Computed values

Q: What does WC give for NiAs-type niobium monosulfide (uniaxial strain ε = +3% along [11̄00])?
A: The near-Fermi-level density of states (DOS, window half-width ≈ 0.2 eV) is 0.654 states/eV per atom and the mean Fermi velocity ⟨v_F⟩ is 5.220 10⁵ m/s.

Q: What does GLLB-SC give for CuPt-ordered GaP₀.₅As₀.₅ (at a pressure of 2 GPa)?
A: The m_h* (harmonic average over directions) is 0.187 m_e.

Task: estimate the PET-OMat-S (machine-learned potential) result for ferric arsenate (FeAsO₄) [C2, No. 5].
Answer: compression modulus 16 GPa

Q: What does PBEsol give for SnPd₂Cu [P4/mmm, No. 123]?
A: The single-crystal elastic constant C13 is 145.4 GPa, the single-crystal elastic constant C33 is 220.0 GPa, the single-crystal elastic constant C44 is 66.27 GPa, the Poisson's ratio ν_H in the Hill approximation is 0.354, the polycrystalline P-wave velocity is 4.679 km s⁻¹ and the transverse sound velocity v_t of the polycrystalline aggregate is 2.223 km s⁻¹.

Q: What does HSE06 give for ScPd₃B [Pm3̄m, No. 221] (in the LaPd₃B lattice)?
A: The near-Fermi-level density of states (DOS, window half-width ≈ 0.2 eV) is 0.547 states/eV per atom, the single-crystal elastic constant C11 is 131.7 GPa, the single-crystal elastic constant C12 is 56.73 GPa and the single-crystal elastic constant C44 is -2.63 GPa.

Task: estimate the WC result for LaMn₂GeSi [I4mm, No. 107] (+1.5% equibiaxial strain in (001)).
Answer: near-Fermi-level density of states (DOS, window half-width ≈ 0.2 eV) 0.621 states/eV per atom, degree of spin polarisation around E_F -15.37 %, largest on-site spin moment 1.842 μ_B, magnetocrystalline anisotropy energy (positive for an easy axis) 0.379 meV/atom, magneto-crystalline anisotropy energy (MAE) per volume (positive values favour an easy axis) 3.533 MJ/m³ and orbital moment of the most magnetic element 0.046 μ_B

Q: What does PBEsol give for AgCuIn₄ [C2/m, No. 12] (remark: doubtful: it relaxed to a cell whose proportions differ from the given one's by over 8%)?
A: The near-Fermi-level density of states (DOS, window half-width ≈ 0.2 eV) is 0.360 states/eV per atom.

Task: estimate the r2SCAN result for Li7TaO6 [R3] (+4.5% shear strain between [11-20] and [1-100]) (remark: doubtful).
Answer: CBM effective mass 2.92 m_e

Q: What does TM give for CoNiB2 [Amm2]?
A: The calculated bandgap energy is 0.00 eV.

Q: What does B1WC give for Cs₂NaMnH₆ [P3̄m1, No. 164] (+3% equibiaxial strain in (0001)) (remark: doubtful)?
A: The calculated bandgap energy is 2.29 eV.

Q: What does PBEsol give for LaPtSbO6 [P-31c] (remark: doubtful)?
A: The m_h* (harmonic average over directions) is 2.670 m_e.

Q: What does r2SCAN give for LuAgO₂ [P6₃/mmc, No. 194]?
A: The CBM effective mass is 0.52 m_e.

Q: What does SCAN+rVV10 give for TiFeGe [P63/mmc]?
A: The near-Fermi-level density of states (DOS, window half-width ≈ 0.2 eV) is 0.756 states/eV per atom.

As measured, BaSnO3 (cubic perovskite, Pm-3m) at ambient pressure has a band gap of 2.95 eV (single crystal, optical transmission).
Task: estimate the HSE06 result for cubic barium stannate (at a pressure of 2 GPa).
Answer: calculated bandgap energy 2.77 eV

Task: estimate the r2SCAN result for monoclinic Nb₁₂WO₃₃ (+1% equibiaxial strain in (100), other strain components zero).
Answer: calculated bandgap energy 2.44 eV

Q: What does PBEsol give for SnGe3Pb6 [I-4m2] (+1.5% biaxial strain in the (001) plane)?
A: The near-Fermi-level density of states (DOS, window half-width ≈ 0.2 eV) is 0.232 states/eV per atom, the total energy per atom referenced to zero strain is 2.077 meV/atom and the average of the two in-plane principal stresses (tension taken as positive) is 0.586 GPa.